Calculated properties

* ordered Rb0.5Na0.5LiSe in P4mm, on the lattice of RbNaLi2S2: HSE12 theoretical smallest direct gap 3.440 eV
* ZnS in P3m1, -1.5% biaxial strain in the (10-10) plane: DFT-LDA theoretical smallest direct gap 2.127 eV; vs lab value: unstrained ZnS (sphalerite, F-43m): band gap 3.6 eV
* InAl2NP2 in Imm2, at 2 GPa: r2SCAN meta-GGA theoretical smallest direct gap 1.406 eV
* BN in Fmm2, +3.6% shear strain between [001] and [010]: HSE06 hybrid DFT theoretical smallest direct gap 5.940 eV; vs lab value: BN (hexagonal (layered), P63/mmc): smallest direct gap 6.42 eV (film, 300 K, photocurrent excitation spectroscopy)
* ZnAl2Se4 in I-42m, -2% biaxial strain in the (110) plane: HSE06 hybrid DFT theoretical smallest direct gap 2.898 eV, energy relative to the unstrained cell 6.459 meV/atom, mean in-plane stress, positive in tension -2.211 GPa; vs lab value: unstrained ZnAl2Se4 (I-4): band gap 3.68 eV (single crystal, 10 K, direct, from A exciton series limit, E||c, excitonic reflection spectra)
* SO3 in P21/c: vdW-DF3-opt2 theoretical smallest direct gap 5.468 eV
* In4Al3As2P5 in R3m: vdW-DF theoretical smallest direct gap 0.857 eV
* Sn2ZrS2Se4 in P-3m1, on the lattice of Sn2TiS2Se4: r2SCAN meta-GGA theoretical smallest direct gap 1.064 eV
* TiPt2SSe5 in P3m1: HSE06+D3(BJ) (remark: doubtful) theoretical smallest direct gap 0.581 eV
* SnPtS2Se2 in P-3m1, -2% biaxial strain in the (0001) plane: HSE06+D3(BJ) theoretical smallest direct gap 2.007 eV, energy relative to the unstrained cell 9.236 meV/atom, mean in-plane stress, positive in tension -3.580 GPa
* CaMg2Se3 in Immm, on the lattice of CaMg2S3: HSEsol theoretical smallest direct gap 3.714 eV
* 2H-WSe2: GW (G0W0@HSE06) theoretical smallest direct gap 2.067 eV; vs lab value: smallest direct gap 1.78 eV (2H, single crystal, 117 K, A exciton series limit, n = 2 to 5, thickness above 200 nm, exciton absorption series)
* Ag2CdSiSe2Te2 in C2: HISS+SOC theoretical smallest direct gap 1.524 eV, hole mass (harmonic mean over directions) 0.290 m_e
* Cs2RbRhCl6 in Fm-3m, +4.5% shear strain between [110] and [001]: DD-r2SCANH theoretical smallest direct gap 5.492 eV
* ordered Sn0.8Si0.2S0.8Se1.2 in P3m1: evGW0@r2SCAN theoretical smallest direct gap 1.495 eV
* ordered Mg0.8Zn0.2S0.8Te0.2 in I-4: LC-ωPBE theoretical smallest direct gap 8.666 eV